Calculated properties

potassium sodium silver fluoride (K2NaAgF6) [Fm-3m]
functional: DFT-r2SCAN
asymptotic Curie temperature: -40 K

Na2TlMoF6 [P21/c]
functional: r2SCAN+U
asymptotic Curie temperature: 0.11 K

thallium bismuth iron oxide (TlBi2FeO6) [P21/c]
functional: DFT-r2SCAN
asymptotic Curie temperature: -211 K

CdNi(TeO3)2 [P1]
functional: r2SCAN+U
asymptotic Curie temperature: -7.0 K

Ca4MnF10 [R-3m]
functional: r2SCAN+U
asymptotic Curie temperature: -23 K

gadolinium tin iodide (Gd2SnI2) [P-3m1]
functional: r2SCAN+rVV10
asymptotic Curie temperature: -88 K

lutetium ruthenium oxide (Lu2Ru2O7) [Fd-3m]
functional: DFT-r2SCAN
asymptotic Curie temperature: -402 K

V-Mo-Zn compound V2MoZn [Cmmm]
functional: DFT-r2SCAN
remark: With all its spins parallel, the crystal lies 34 meV per spin above this order in r2SCAN, which is far less than in the model. So its spins don't follow the model, and none of these values can be relied on
asymptotic Curie temperature: -743 K

Zr2PtAl3 [P63/mmc]
functional: DFT-r2SCAN
asymptotic Curie temperature: 102 K

cesium manganese tin sulfide (Cs2MnSnS4) [Fddd]
functional: r2SCAN+rVV10
asymptotic Curie temperature: -15 K

EuCu2Si2 [I4/mmm]
functional: r2SCAN+U
asymptotic Curie temperature: -40 K

C36 MgNi2 [P63/mmc]
functional: DFT-r2SCAN
asymptotic Curie temperature: 148 K

zinc vanadium oxide (Zn2VO4) [P4122]
functional: r2SCAN+U
asymptotic Curie temperature: -2.3 K

thallium protactinium vanadium sulfide (Tl3PaV2S6) [C2/m]
functional: DFT-r2SCAN
asymptotic Curie temperature: -74 K

Co3(BO3)2 [P21212]
functional: r2SCAN+U
asymptotic Curie temperature: -23 K
observed: Co3(BO3)2 (kotoite, Pnnm): Curie-Weiss temperature = -63 K (polycrystal, magnetic susceptibility)

barium molybdenum fluoride (Ba2MoF8) [C2/m]
functional: r2SCAN+U
asymptotic Curie temperature: -0.67 K

CaGd2Po4 [P2/m]
functional: r2SCAN+rVV10
asymptotic Curie temperature: -6.7 K

calcium manganese nitride (Ca4MnN4) [P-1]
functional: DFT-r2SCAN
asymptotic Curie temperature: -23 K

alpha-Cu2P2O7 [C2/c]
functional: DFT-r2SCAN
asymptotic Curie temperature: -79 K
observed: Curie-Weiss temperature = -61 K (from the magnetic susceptibility, on a powder)

AgNiIrF6 [P-31c]
functional: r2SCAN+U
asymptotic Curie temperature: -1.5 K

BiFeSbO6 [P-3]
functional: r2SCAN+U
asymptotic Curie temperature: -101 K

BiCuO(AsO4) [P-1]
functional: r2SCAN+U
asymptotic Curie temperature: -13 K

MnGeOSe [P4/nmm]
functional: r2SCAN+rVV10
asymptotic Curie temperature: -350 K

lithium zinc cobalt fluoride (Li2ZnCoF6) [R3]
functional: r2SCAN+U
asymptotic Curie temperature: -0.95 K